formula & space group & case & theory & remark & calculated smallest direct gap [eV] & lab value \\
\hline
beta-zirconium molybdate & - & -1.5% isotropic strain within the (010) plane & PBE+U & - & 3.271 & - \\
tetragonal Al2GaInN4 & P-42m, no. 111 & uniaxial ε_[100] = +2%, ε_⊥ = 0 & HSE06@PBE & - & 2.755 & - \\
rutile-type zirconium dioxide & P4$_2$/mnm & - & DFT (PBEsol) & - & 3.611 & ZrO2 (monoclinic, P21/c): smallest direct gap 5.3 eV (electron energy loss spectroscopy) \\
Ge$_2$N$_2$O & Cmc2$_1$ & - & GW (G₀W₀@PBE) & - & 4.782 & - \\
Ba2TiSnO6 & P4/mmm & -2.25% biaxial strain in the (001) plane & hybrid DFT (HSE06) & - & 4.575 & - \\
Sr2InNbN4 & C2/m & - & PBE0@PBE & - & 2.723 & - \\
SrAl$_2$HfO$_6$ & P4/mmm & - & DFT (PBE) & - & 2.845 & - \\
Sn$_2$HfTiO$_6$ & Amm2 & - & DFT (PBEsol) & - & 1.922 & - \\
Al$_4$MgZnO$_8$ & F$\bar{4}$3m & +1% isotropic strain within the (111) plane & HSE06@PBE & - & 5.921 & - \\
ZrSiC$_2$ & R3m & +1.2% isotropic strain within the (0001) plane & HSE06@PBE & - & 1.858 & - \\
2H-copper indium oxide & P6$_3$/mmc & - & DFT (PBE) & - & 0.586 & - \\
Bi$_4$AsO$_4$Br & C2/m & - & DFT (PBE) & doubtful: the gap is so narrow that the bands may be crossed or inverted & 0.294 & - \\